When $\mathrm{Sb_{i}}^{0}$ in GeSb$_{2}$Se$_{2}$Te$_{2}$ in R3m (28-atom supercell, referenced to the pure elements) is calculated with DFT-LDA, the formation energy is 2.52 eV.
When a 2D form of tin monoxide (SnO) in Pmn2$_{1}$ (1L) is calculated with HSEsol, the CBM depth below vacuum is 2.75 eV. In experiments on SnO (P4/nmm), the electron affinity is 3.8 eV (printed film about 4 nm thick, UPS).
When L10 NiFe (1 1 0) in P4/mmm (7.0 Å thin film) is calculated with r2SCAN meta-GGA, the magnetic moment is 1.83 μB per atom.
When MgHgZnTe$_{3}$ (11-20) in P3m1 (9.0 Å thin film) is calculated with PBE+D3(BJ) (remark: doubtful: it includes the strain energy of another functional's geometry), the surface energy is 0.37 J m⁻².
We ran PBE+D3(BJ) on In$_{2}$AlPAs$_{2}$ (0 1 0) in Cm (8.2 Å thin film) (remark: doubtful: it includes the strain energy of another functional's geometry) and found that its surface energy is 0.80 J m⁻².
We ran GGA-PBE on Sn substituting for Ga in InGaAl2O6 in R3 (1 in 4) (remark: doubtful) and found that its energy of substitution is 2.85 eV.
We ran GGA-PBE on LiCuHf$_{2}$Se$_{5}$ in Cmcm and found that its effective mass of electrons is 0.51 m_0.
When a 2D form of 4H-tin disulfide (2L) is calculated with r2SCAN+rVV10, the calculated E$_{gap}$ is 1.75 eV. In experiments on bulk SnS2 (4-layer polytype, P63mc), the band gap is 2.22 eV (optical absorption).
When a neutral Sn-on-Ru antisite in Ru2FeSn in Fm-3m (32-atom cell) is calculated with GGA-PBEsol, the average outward displacement of the defect's nearest neighbors is 0.102 angstrom and the maximum host-atom displacement Δr$_{max}$ is 0.138 angstrom.
When NbSiC$_{2}$ (11-20) in R3m (6.4 Å thin film) is calculated with SevenNet-l3i5 (machine-learned potential), the surface energy is 1.72 J m⁻².
We ran GGA-PBE on $\mathrm{Ga_{Si}}$ in WSiC$_{2}$ in P6$_{3}$mc (1 out of 8) and found that its density of states within about 0.4 eV of the Fermi energy is 0.381 states/eV per atom.
We ran DFT-LDA on m-zirconia (0 0 1) (10.4 Å thin film) and found that its CBM depth below vacuum is 4.01 eV. In experiments on ZrO2 (phase not stated), the electron affinity is 2.4 eV.
We ran GGA-PBE on NbMoCN in R3m and found that its lattice parameter along the a axis is 3.132 angstrom and its c lattice constant is 15.35 angstrom.
When Pb substituting for In (site 2 of 2) in In2GaAlSb4 in P3m1 (1 in 8) is calculated with PET-MAD-S 1.6 (machine-learned potential), the energy of substitution is 0.85 eV.
We ran optB88-vdW on Sb substituting for Se in Ta3NbS7Se in P3m1 (1 in 4) (remark: doubtful) and found that its density of states within about 0.4 eV of the Fermi energy is 0.632 states/eV per atom.
We ran SCAN on Ga$_{3}$FeO$_{6}$ in R3 (remark: doubtful: it includes the strain energy of another functional's geometry) and found that its ΔE$_{f}$ is -1.97 eV per atom.
We ran GGA-PBE on $\mathrm{C_{N}}$ (site 2 of 2) in molybdenum mononitride (MoN) in P31c (1 out of 16) and found that its density of states within about 0.4 eV of the Fermi energy is 0.425 states/eV per atom.
We ran TPSS on PbMg$_{2}$I$_{3}$Br$_{3}$ in Pm (remark: doubtful: it includes the strain energy of another functional's geometry) and found that its ΔE$_{f}$ is -1.20 eV per atom.
We ran GGA-PBE on a 2D form of molybdenum ditelluride (MoTe$_{2}$) and found that its IP is 4.88 eV.
When $\mathrm{P_{Te}}$ (site 1 of 4) in hexagonal GST-147 (1 out of 28) is calculated with rVV10, the lattice parameter along the a axis is 4.347 angstrom, the c lattice constant is 23.93 angstrom, the average nearest-neighbor distance at the 3-coordinate dopant site is 2.708 angstrom and the relative change in volume per atom is -1.499 %.
We ran r2SCAN+rVV10 on AlB$_{3}$As$_{4}$ in P-43m (remark: doubtful: it includes the strain energy of another functional's geometry) and found that its mixing enthalpy with respect to F-43m BAs and F-43m AlAs is 223.2 meV/atom.
We ran r2SCAN meta-GGA on a (1 0 0) slab of aluminum niobate (AlNbO$_{4}$) in Cmmm (9.5 Å thin film) and found that its calculated E$_{gap}$ is 0.00 eV.
When Ba$_{2}$SrSi$_{6}$N$_{2}$O$_{12}$ in P3 is calculated with r2SCAN+rVV10 (remark: doubtful: it includes the strain energy of another functional's geometry), the ΔE$_{f}$ is -3.01 eV per atom.
We ran GGA-PBEsol on Sc$_{2}$TaNbO$_{8}$ in P2 (remark: doubtful: it includes the strain energy of another functional's geometry) and found that its ΔE$_{f}$ is -3.22 eV per atom.